Simulation summary

| Formula | Space group | System | Theory | Result | expt. |
|---|---|---|---|---|---|
| Pb2SnSTe2 | I4/mmm | at 1.5 GPa | HSE | unit-cell edge length a 4.437 Å; unit-cell edge length c 18.63 Å; crystal density 7.429 g/cm3; average nearest-neighbor distance ⟨d_NN⟩ 3.011 Å; minimum first-shell coordination distance d_min of Pb 2.899 Å; longest Pb–X distance (X = first-shell neighbor) 3.292 Å | - |
| Ga5Cu3Ru | I-4m2 | pressure: 5 GPa | r²SCAN | unit-cell edge length a 3.868 Å; unit-cell edge length c 17.92 Å; crystal density 7.933 g/cm3; average nearest-neighbor distance ⟨d_NN⟩ 2.392 Å; minimum first-shell coordination distance d_min of Ga 2.358 Å; longest Ga–X distance (X = first-shell neighbor) 3.076 Å | - |
| SiSn | P63mc | - | r²SCAN | unit-cell edge length a 4.237 Å; unit-cell edge length c 6.993 Å; crystal density 4.484 g/cm3; average nearest-neighbor distance ⟨d_NN⟩ 2.600 Å | - |
| KB6 | Pm-3m | - | r²SCAN | unit-cell edge length a 4.211 Å; crystal density 2.312 g/cm3; average nearest-neighbor distance ⟨d_NN⟩ 1.880 Å | a = 4.233 Å (cubic), density 2.28 g/cm³ (cubic, theoretical density) |
| AgEuTeF | P4/nmm | +3% strain applied along the [110] axis | GGA-PBEsol | unit-cell edge length a 4.272 Å; unit-cell edge length c 9.293 Å; crystal density 7.964 g/cm3; average nearest-neighbor distance ⟨d_NN⟩ 2.685 Å; minimum first-shell coordination distance d_min of Te 2.857 Å; longest Te–X distance (X = first-shell neighbor) 2.857 Å | - |
| Cd2PbSnBr4I4 | P-1 | biaxial ε_∥ = +0.75%, (100) plane | r2SCAN+rVV10 | unit-cell edge length a 7.863 Å; b lattice parameter 8.027 Å; unit-cell edge length c 8.597 Å; crystal density 5.330 g/cm3; average nearest-neighbor distance ⟨d_NN⟩ 2.915 Å; minimum first-shell coordination distance d_min of Sn 2.995 Å | - |
| Ge2Bi2S2Te3 | R3m | biaxial ε_∥ = -1.6%, (0001) plane | r2SCAN+rVV10 | unit-cell edge length a 4.064 Å; unit-cell edge length c 52.58 Å; crystal density 6.691 g/cm3; average nearest-neighbor distance ⟨d_NN⟩ 2.814 Å; minimum first-shell coordination distance d_min of S 2.547 Å; longest S–X distance (X = first-shell neighbor) 2.716 Å | - |
| C6H8N2O2 | P21/c | at 4 GPa | r2SCAN+D3(BJ) | unit-cell edge length a 3.606 Å; b lattice parameter 8.591 Å; unit-cell edge length c 8.493 Å; crystal density 1.793 g/cm3; average nearest-neighbor distance ⟨d_NN⟩ 1.159 Å; minimum first-shell coordination distance d_min of N 1.285 Å | C6H8N2O2 (P21/c): a = 3.997, b = 8.918, c = 8.925 Å (single crystal, 173 K, single-crystal X-ray diffraction, on the paper's own axes) |
| TaLuO4 | Cmc21 | - | r²SCAN | unit-cell edge length a 3.819 Å; b lattice parameter 15.31 Å; unit-cell edge length c 5.360 Å; crystal density 8.900 g/cm3; average nearest-neighbor distance ⟨d_NN⟩ 1.994 Å; minimum first-shell coordination distance d_min of Ta 1.863 Å | TaLuO4 (phase not stated): density 9.75 g/cm³ |
| TaCu6Al5 | Cmmm | +1.6% biaxial strain in the (001) plane | r²SCAN | unit-cell edge length a 4.138 Å; b lattice parameter 12.72 Å; unit-cell edge length c 6.127 Å; crystal density 7.181 g/cm3; average nearest-neighbor distance ⟨d_NN⟩ 2.521 Å; minimum first-shell coordination distance d_min of Ta 2.670 Å | - |
| ordered ScHf0.5Zr1.5Zn3 | I4mm | biaxial ε_∥ = -1%, (001) plane | r²SCAN | unit-cell edge length a 4.621 Å; unit-cell edge length c 20.39 Å; crystal density 7.128 g/cm3; average nearest-neighbor distance ⟨d_NN⟩ 2.850 Å; minimum first-shell coordination distance d_min of Zr 2.858 Å; longest Zr–X distance (X = first-shell neighbor) 2.906 Å | - |
| W2NbCN2 | Amm2 | -1% strain applied along the [100] axis | r²SCAN | unit-cell edge length a 2.818 Å; b lattice parameter 2.923 Å; unit-cell edge length c 15.19 Å; crystal density 13.28 g/cm3; average nearest-neighbor distance ⟨d_NN⟩ 2.189 Å; minimum first-shell coordination distance d_min of N 2.190 Å | - |
| NiPS3 | C2/m | - | r2SCAN+rVV10 | unit-cell edge length a 5.799 Å; b lattice parameter 10.04 Å; unit-cell edge length c 6.622 Å; crystal density 3.346 g/cm3; average nearest-neighbor distance ⟨d_NN⟩ 2.112 Å; lattice angle β of the conventional cell 107.0 ° | a = 5.81 Å (on the paper's own axes) |
| SbAs3Te6 | P21/m | biaxial ε_∥ = +2.4%, (001) plane | HSE | unit-cell edge length a 12.15 Å; b lattice parameter 4.170 Å; unit-cell edge length c 13.44 Å; crystal density 5.683 g/cm3; average nearest-neighbor distance ⟨d_NN⟩ 2.719 Å; minimum first-shell coordination distance d_min of Te 2.597 Å | - |
| TiVSi4 | F222 | biaxial ε_∥ = -3%, (001) plane | r²SCAN | unit-cell edge length a 4.522 Å; b lattice parameter 7.842 Å; unit-cell edge length c 8.502 Å; crystal density 4.652 g/cm3; average nearest-neighbor distance ⟨d_NN⟩ 2.485 Å; minimum first-shell coordination distance d_min of V 2.507 Å | - |
| CuNiCo2 | P21/m | - | GGA-PBEsol | unit-cell edge length a 4.290 Å; b lattice parameter 2.457 Å; unit-cell edge length c 8.174 Å; crystal density 9.398 g/cm3; average nearest-neighbor distance ⟨d_NN⟩ 2.431 Å; lattice angle β of the conventional cell 99.91 ° | - |
| LaMg2As2 | P-3m1 | - | r²SCAN | unit-cell edge length a 4.371 Å; unit-cell edge length c 7.267 Å; crystal density 4.659 g/cm3; average nearest-neighbor distance ⟨d_NN⟩ 2.741 Å; minimum first-shell coordination distance d_min of La 3.156 Å; longest La–X distance (X = first-shell neighbor) 3.156 Å | - |
| HgPbBaO2Cl2 | Cm | - | HSE | unit-cell edge length a 11.88 Å; b lattice parameter 4.085 Å; unit-cell edge length c 8.080 Å; crystal density 6.412 g/cm3; average nearest-neighbor distance ⟨d_NN⟩ 2.472 Å; lattice angle β of the conventional cell 121.1 ° | - |
| Al2CuTi2 | R3m | -2% strain applied along the [0001] axis | r²SCAN | unit-cell edge length a 2.889 Å; unit-cell edge length c 32.30 Å; crystal density 4.551 g/cm3; average nearest-neighbor distance ⟨d_NN⟩ 2.669 Å; minimum first-shell coordination distance d_min of Al 2.545 Å; longest Al–X distance (X = first-shell neighbor) 2.889 Å | - |
| WNb3CN2 | Imm2 | - | r²SCAN | unit-cell edge length a 4.382 Å; b lattice parameter 4.400 Å; unit-cell edge length c 8.568 Å; crystal density 10.10 g/cm3; average nearest-neighbor distance ⟨d_NN⟩ 2.150 Å | - |
| Sn3MgPbSe2Te3 | Amm2 | biaxial ε_∥ = +0.5%, (001) plane | r²SCAN | unit-cell edge length a 6.239 Å; b lattice parameter 6.241 Å; unit-cell edge length c 31.07 Å; crystal density 6.194 g/cm3; average nearest-neighbor distance ⟨d_NN⟩ 2.935 Å; minimum first-shell coordination distance d_min of Sn 2.809 Å | - |
| C2H5N11O2 | P-1 | pressure: 1.5 GPa | HSE06+D3 | unit-cell edge length a 6.965 Å; b lattice parameter 7.101 Å; unit-cell edge length c 8.567 Å; crystal density 1.847 g/cm3; average nearest-neighbor distance ⟨d_NN⟩ 1.189 Å; minimum first-shell coordination distance d_min of N 1.029 Å | C2H5N11O2 (P-1): a = 7.108, b = 7.304, c = 8.78 Å (single crystal, 153 K, single-crystal X-ray diffraction, on the paper's own axes) |
| W4S4Te3Se | Cm | -1.6% uniaxial strain along [010] | r2SCAN+D3(BJ) | unit-cell edge length a 27.14 Å; b lattice parameter 3.255 Å; unit-cell edge length c 5.742 Å; crystal density 8.874 g/cm3; average nearest-neighbor distance ⟨d_NN⟩ 2.515 Å; minimum first-shell coordination distance d_min of W 2.428 Å | - |
| ordered BaReRhAs1.5P0.5 | C2 | pressure: 4.5 GPa | r²SCAN | unit-cell edge length a 5.798 Å; b lattice parameter 12.18 Å; unit-cell edge length c 5.804 Å; crystal density 8.986 g/cm3; average nearest-neighbor distance ⟨d_NN⟩ 2.562 Å; mean distance d_avg of the 4 nearest atoms from the Re site 2.405 Å | - |
| Al2CdO4 | Imma | - | HSE | unit-cell edge length a 5.795 Å; b lattice parameter 6.036 Å; unit-cell edge length c 8.421 Å; crystal density 5.195 g/cm3; average nearest-neighbor distance ⟨d_NN⟩ 1.881 Å; minimum first-shell coordination distance d_min of Al 1.785 Å | - |
| PtCo3Fe2 | P-3m1 | -2.4% strain applied along the [0001] axis | GGA-PBEsol | unit-cell edge length a 4.027 Å; unit-cell edge length c 4.891 Å; crystal density 11.69 g/cm3; average nearest-neighbor distance ⟨d_NN⟩ 2.372 Å; minimum first-shell coordination distance d_min of Co 2.335 Å; longest Co–X distance (X = first-shell neighbor) 2.707 Å | - |
| HfCa3Sr3O8 | C2/m | -1% strain applied along the [001] axis | HSE | unit-cell edge length a 9.809 Å; b lattice parameter 9.878 Å; unit-cell edge length c 6.835 Å; crystal density 4.806 g/cm3; average nearest-neighbor distance ⟨d_NN⟩ 2.287 Å; minimum first-shell coordination distance d_min of Hf 2.085 Å | - |
| Sr2TeSe2 | I4/mmm | at 3 GPa | HSE | unit-cell edge length a 4.224 Å; unit-cell edge length c 16.16 Å; crystal density 5.308 g/cm3; average nearest-neighbor distance ⟨d_NN⟩ 2.898 Å; minimum first-shell coordination distance d_min of Te 2.793 Å; longest Te–X distance (X = first-shell neighbor) 2.793 Å | - |
| B2NP | Pmma | - | r2SCAN+D3(BJ) | unit-cell edge length a 6.930 Å; b lattice parameter 2.821 Å; unit-cell edge length c 5.024 Å; crystal density 2.252 g/cm3; average nearest-neighbor distance ⟨d_NN⟩ 1.555 Å | - |
| GeRhF6 | R-3 | - | GGA-PBEsol | unit-cell edge length a 5.050 Å; unit-cell edge length c 13.60 Å; crystal density 4.801 g/cm3; average nearest-neighbor distance ⟨d_NN⟩ 1.864 Å | - |
| Cu3Co4Fe | Pmmm | biaxial ε_∥ = +1%, (100) plane | GGA-PBEsol | unit-cell edge length a 3.448 Å; b lattice parameter 3.613 Å; unit-cell edge length c 7.015 Å; crystal density 9.163 g/cm3; average nearest-neighbor distance ⟨d_NN⟩ 2.456 Å; minimum first-shell coordination distance d_min of Fe 2.465 Å | - |
| MgHg2STe2 | I-4m2 | biaxial ε_∥ = +1%, (110) plane | HSE | unit-cell edge length a 4.474 Å; unit-cell edge length c 19.01 Å; crystal density 6.221 g/cm3; average nearest-neighbor distance ⟨d_NN⟩ 2.706 Å; minimum first-shell coordination distance d_min of S 2.630 Å; longest S–X distance (X = first-shell neighbor) 2.630 Å | - |